compound  symmetry  system  measured  theory  remark  result
Sr2MgReSe6  Fm-3m  -  -  MACE-MPA-0 (machine-learned potential)  -  volume 26.3 Å³/atom
Ni3Pt5  Cmm2  -  -  MACE-MPA-0 (machine-learned potential)  -  bulk modulus 230 GPa
ZnSiN2  R3m  -  -  PBE+D4  -  lowest optical phonon at the zone centre (negative if imaginary) 164.1 cm⁻¹
BiSSb3Te5  R3m  -  -  DFT-HSE06  -  calculated smallest direct gap 0.412 eV
Al2HfO6Sn  P4/mmm  at 2 GPa  -  HSE06@PBE  -  calculated band gap 2.78 eV
Ga2AlP3  P3m1  -  -  DFT-PBEsol  -  static dielectric constant 12.0
antiperovskite Co3SnC  Pm-3m  spins ferromagnetic  -  WC  -  density of states within about 0.2 eV of the Fermi level 0.834 states/eV per atom; spin polarisation near the Fermi level -6.28 %; largest spin moment on one atom 0.500 μB
Cs2Sn2Cl3Br3  Cm  -  -  MACE-MPA-0 (machine-learned potential)  -  bulk modulus 12 GPa
HfSi5N8  I-4  -  -  PET-OMat-S+D3(BJ) (machine-learned potential)  -  elastic constant C11 202.0 GPa; elastic constant C12 335.6 GPa; elastic constant C13 182.0 GPa; elastic constant C33 255.6 GPa; elastic constant C44 118.1 GPa
AlCu  Pm-3m  -  -  PET-MAD-S 1.6 (machine-learned potential)  without LO-TO splitting  highest zone-center phonon frequency 259 cm-1
TaGe2  I4/mmm  +3% uniaxial strain along [100], other dimensions held  -  DFT (LDA)  -  density of states within about 0.2 eV of the Fermi level 0.276 states/eV per atom; mean Fermi velocity 7.857 10⁵ m/s; energy relative to the unstrained cell 11.47 meV/atom; uniaxial stress, positive in tension 7.663 GPa
Bi2NbTa  Imm2  -  -  PET-OMat-S (machine-learned potential)  -  lowest optical phonon at the zone centre (negative if imaginary) 73.91 cm⁻¹
Mg3ZnO4  P3m1  -1.5% biaxial strain in the (11-20) plane  -  PET-OMAD-S (machine-learned potential)  -  volume 11.7 Å³/atom
CaCeCuO4  Aem2  -1% biaxial strain in the (001) plane  -  MACE-MPA-0 (machine-learned potential)  -  volume 12.9 Å³/atom
AlGa2InSb4  Cm  -  -  DFT-PBE  -  volume 31.6 Å³/atom
GeSi3TaTi3  Pm  -  -  PET-OMAD-S (machine-learned potential)  -  volume 14.9 Å³/atom
MnB2  P6/mmm  -  saturation moment per atom = 0.0633 μB (AlB2 type)  DFT-r2SCAN  not the ground state  net magnetic moment 0.97 μB/atom
Al2PSb  R3m  +2% biaxial strain in the (0001) plane, other dimensions held  -  DFT-PBEsol  -  mean distance to the nearest neighbour 2.476 Å; shortest distance from P to its first shell of neighbours 2.386 Å; longest distance from P to its first shell of neighbours 2.509 Å
AlIn3N4  Cm  -0.75% biaxial strain in the (001) plane  -  DFT-PBEsol  -  mean electron effective mass 0.07 m_e
InGa2Sb3  C2221  -  -  DFT-PBEsol  -  calculated band gap 0.00 eV
Co2Fe3Pd5  C2/m  +0.8% biaxial strain in the (100) plane  -  DFT-PBE  -  lattice constant a 13.61 Å; lattice constant b 3.824 Å; lattice constant c 5.411 Å; density 9.853 g/cm³; mean distance to the nearest neighbour 2.652 Å; shortest distance from Co to its first shell of neighbours 2.659 Å
BeHg4Te5  Imm2  -  -  MACE-MPA-0+D3(BJ) (machine-learned potential)  -  volume 32.2 Å³/atom
BiBr2CuI2  P2/m  at 6 GPa  -  DFT-HSE06  -  calculated band gap 0.86 eV
ErHf2Zr  Pmm2  -  -  PET-OMat-S (machine-learned potential)  without LO-TO splitting  highest zone-center phonon frequency 152 cm-1
Pt2GeSi  Pmc21  +1.5% shear strain between [100] and [001]  -  MACE-MPA-0 (machine-learned potential)  -  energy relative to the unstrained cell 0.517 meV/atom; shear stress 0.689 GPa
BrCl2PbTl  Pmma  -  -  HSE06@PBE  -  calculated smallest direct gap 2.730 eV
MoS2Se2W  Cm  +0.8% uniaxial strain along [010]  -  PET-MAD-S 1.6+D3(BJ) (machine-learned potential)  -  volume 19.4 Å³/atom
Al6N5P  P3m1  -  -  PET-OMAD-S (machine-learned potential)  -  bulk modulus 160 GPa
GaInS2  -  atomically thin sheet  -  PBEsol+D3  -  mean in-plane Young's modulus of the sheet 66.38 N/m
LuYIn4Ga2  Pmm2  -  -  vdW-DF-C09  -  density of states within about 0.2 eV of the Fermi level 0.395 states/eV per atom
Cu2ZnSnSe4 (copper zinc tin selenide)  I-42m  -1% uniaxial strain along [001]  unstrained Cu2ZnSnSe4 (I-42m): volume = 22.93 Å³/atom (diffraction)  DFT (LDA)  -  volume 22.1 Å³/atom
Hf5CAs4  R-3m  -  -  MACE-MPA-0 (machine-learned potential)  -  volume 18.1 Å³/atom